DFT results

Q: What does r2SCAN+U give for F5MgV (space group C2/c)?
A: The atomic volume is 12.3 Å³ per atom.

Q: What does DFT (r2SCAN) give for ScPd2Ge (space group Cmcm)?
A: The atomic volume is 16.6 Å³ per atom.

Task: estimate the DFT (r2SCAN) result for B4EuO12Sc3 (space group C2/c).
Answer: atomic volume 10.9 Å³ per atom
As measured, it has a volume of 10.93 Å³/atom (293 K, diffraction).

Q: What does DFT (r2SCAN) give for Y2NiZn7 (space group P-4m2)?
A: The atomic volume is 17.2 Å³ per atom.

Task: estimate the r2SCAN+U result for BaNiF6 (space group R-3m).
Answer: atomic volume 13.7 Å³ per atom

Q: What does r2SCAN+U give for CaCu2F8Pb (space group I-4)?
A: The atomic volume is 13.8 Å³ per atom.

Task: estimate the DFT (r2SCAN) result for CaNi4P2Sb (space group P4/mmm).
Answer: atomic volume 14.8 Å³ per atom

Task: estimate the r2SCAN+rVV10 result for RbGdHgSe3 (space group Cmcm).
Answer: atomic volume 29.6 Å³ per atom

Q: What does r2SCAN+rVV10 give for C12H12CdCl2N4 (space group P-1)?
A: The atomic volume is 10.4 Å³ per atom.

Task: estimate the DFT (r2SCAN) result for CeNa2O6Sr3 (space group C2/m).
Answer: atomic volume 15.6 Å³ per atom

Q: What does r2SCAN+rVV10 give for AgGaSnTe4 (space group I-4)?
A: The atomic volume is 32.9 Å³ per atom.

Q: What does r2SCAN+rVV10 give for AsPS3 (space group Ima2)?
A: The atomic volume is 34.0 Å³ per atom.

Q: What does DFT (r2SCAN) give for AgGa4Zn7 (space group P-3m1)?
A: The atomic volume is 15.7 Å³ per atom.

Task: estimate the DFT (r2SCAN) result for F9HgLi2Rb3 (space group P-3m1).
Answer: atomic volume 15.2 Å³ per atom

Q: What does r2SCAN+rVV10 give for CeLiS4Y (space group Imma)?
A: The atomic volume is 25.2 Å³ per atom.

Q: What does DFT (r2SCAN) give for F7Rb2Zn2 (space group Cmmm)?
A: The atomic volume is 16.2 Å³ per atom.